Task: estimate the PBE result for Li2VNbO6 [R-3, no. 148].
Answer: formation energy -2.39 eV per atom

Task: estimate the PET-OMat-S (machine-learned potential) result for Ti2Si3C5 [P3m1].
Answer: volume 11.6 A^3/atom

Task: estimate the PET-OMat-S (machine-learned potential) result for a nanosheet of Nb2WMoS6Se2 (biaxial strain ε_∥ = +0.75%).
Answer: ΔE vs. the undeformed cell 1.365 meV/atom and mean in-plane 2D stress (positive = tensile) 0.912 N/m

Q: What does PET-OMAD-S (machine-learned potential) give for ordered Al0.5In0.5N [R3m, no. 160] (ε_biax = -1% in the (0001) plane)?
A: The volume is 12.7 A^3/atom.

Q: What does MACE-MPA-0 (machine-learned potential) give for orthorhombic WP2?
A: The formation energy is -0.41 eV per atom.

Q: What does PBE give for TiVO4 [I-4m2, no. 119] (starting from the F222 structure)?
A: The net magnetization is 0.17 μB per atom.

Q: What does PBE give for TiO2-B (+2% strain along the [010] axis, no transverse cell relaxation)?
A: The ΔE vs. the undeformed cell is 4.153 meV/atom and the applied uniaxial stress (σ > 0 for tension) is 5.747 GPa.

Task: estimate the PBE result for a nanosheet of Ge2Sc2S5.
Answer: formation energy -1.10 eV per atom

Q: What does PBE+U give for Cu4V3SbO8 [C2/m, no. 12]?
A: The net magnetization is 0.12 μB per atom.

Q: What does HSE06@PBE give for ordered Ge1.5Si1.5N4 [C2, no. 5]?
A: The calculated VBM–CBM gap is 4.22 eV.

Task: estimate the LDA result for trirutile-type Li2TiF6.
Answer: volume 9.9 A^3/atom
Measurements on Li2TiF6 (P42/mnm) find a volume of 10.64 Å³/atom (diffraction).

Q: What does PBE give for SrPbO2 [R-3m] (at 4 GPa)?
A: The calculated VBM–CBM gap is 1.59 eV.

Q: What does PBEsol give for Ni3Cu5 [Cm, no. 8] (ε_biax = +2.25% in the (001) plane)?
A: The calculated VBM–CBM gap is 0.00 eV.

Task: estimate the PBE result for Sr2FeOsO6 [Fm-3m, no. 225] (remark: doubtful).
Answer: net magnetization 0.61 μB per atom

Task: estimate the PBEsol result for RhAl3 [Pm-3m, no. 221] (uniaxial strain ∥ [111]: -2%) (remark: without LO-TO splitting).
Answer: maximum zone-center phonon frequency (no LO-TO splitting) 382 cm^-1

Q: What does PBE give for Ag6STeBr2 [C2, no. 5] (same cell size and shape as Ag6STeI2)?
A: The calculated smallest direct gap is 0.435 eV.

Q: What does PBE give for Fe [I4/mmm]?
A: The density of electronic states g(E) within roughly 0.4 eV on either side of the Fermi level is 1.237 states/eV per atom and the largest atomic spin magnetic moment is 1.714 Bohr magnetons.
In the lab, Fe (γ (fcc), Fm-3m) shows an ordered moment of 0.7 μB (for Fe, approximate, metastable γ-Fe at low temperature).

Q: What does PBEsol give for Fe2CoPtNi4 [Pmm2] (+4.5% uniaxial strain along [010])?
A: The net magnetization is 1.28 μB per atom.

Q: What does rigid-ion Morse (force field) give for BaSr2O3 [P-3m1, no. 164]?
A: The softest optical mode frequency at q = 0 (negative if unstable) is 88.83 cm^-1.

Task: estimate the PET-OMat-S (machine-learned potential) result for TiTaO4 [Pmn21, no. 31] (ε_biax = +1% in the (100) plane).
Answer: ΔE vs. the undeformed cell 2.525 meV/atom and average in-plane stress (tensile positive) 3.426 GPa

Task: estimate the r2SCAN+rVV10 result for ordered W0.5Mo0.5O2 [Cm, no. 8] (1 GPa).
Answer: directionally averaged hole effective mass (harmonic mean) 0.469 m₀

Q: What does r²SCAN give for Ga2O3 [R-3c, no. 167] (same cell size and shape as Al2O3)?
A: The single-crystal elastic constant C33 is 529.3 GPa and the single-crystal elastic constant C44 is 136.0 GPa.

Q: What does rSCAN give for ordered Cd0.5Hg0.5Se [R3m, no. 160] (same cell size and shape as CdHgS2)?
A: The calculated smallest direct gap is 0.292 eV.

Task: estimate the WC result for a sheet of PdTe2 (+2% biaxial strain in its plane).
Answer: directionally averaged hole effective mass (harmonic mean) 0.940 m₀

Task: estimate the PBE result for β-Li3VO4 (uniaxial strain ∥ [010]: +0.8%).
Answer: largest V–ligand distance in the first coordination shell 1.733 Å and average transverse strain -0.232 %

Q: What does PBEsol give for ScInAlN3 [P3m1, no. 156] (ε_biax = +1% in the (0001) plane)?
A: The lattice constant a is 3.153 Å, the length of lattice vector c is 7.577 Å, the crystal density is 5.823 g/cm3, the mean nearest-neighbour distance is 2.183 Å, the minimum distance from N to its nearest neighbors is 2.121 Å and the largest N–ligand distance in the first coordination shell is 2.319 Å.

Task: estimate the LDA result for Fe2Co3Ni3 [P-4m2, no. 115] (ε_biax = +0.5% in the (001) plane).
Answer: (001) out-of-plane strain -0.598 %

Task: estimate the PBEsol result for Ta3Mo2CrN6 [C2/m, no. 12] (ε_biax = -2.25% in the (001) plane).
Answer: density of electronic states g(E) within roughly 0.4 eV on either side of the Fermi level 0.370 states/eV per atom

Task: estimate the PBEsol result for a nanosheet of PbSiAs2 (remark: doubtful).
Answer: ionization energy 3.91 eV

Task: estimate the r²SCAN result for dyscrasite (Ag3Sb) [Pmm2, no. 25] (shear strain of +3% between the [001] and [010] directions).
Answer: density of electronic states g(E) within roughly 0.2 eV on either side of the Fermi level 0.276 states/eV per atom, ⟨v_F⟩ 9.585 10⁵ m/s, ΔE vs. the undeformed cell 1.630 meV/atom and shear stress τ 0.854 GPa

Q: What does PBEsol+U give for KCrS2 [R-3m, no. 166] (FM)?
A: The net magnetization is 0.75 μB per atom.

Q: What does r²SCAN give for scheelite-type AgTcO4 (3 GPa)?
A: The lattice constant a is 5.199 Å, the length of lattice vector c is 11.42 Å, the crystal density is 5.808 g/cm3, the mean nearest-neighbour distance is 1.846 Å and the mean distance between the silver site and the 8 closest atoms is 2.478 Å.
When AgTcO4 (scheelite, I41/a) at ambient pressure is measured, a = 5.319, c = 11.875 Å (X-ray diffraction).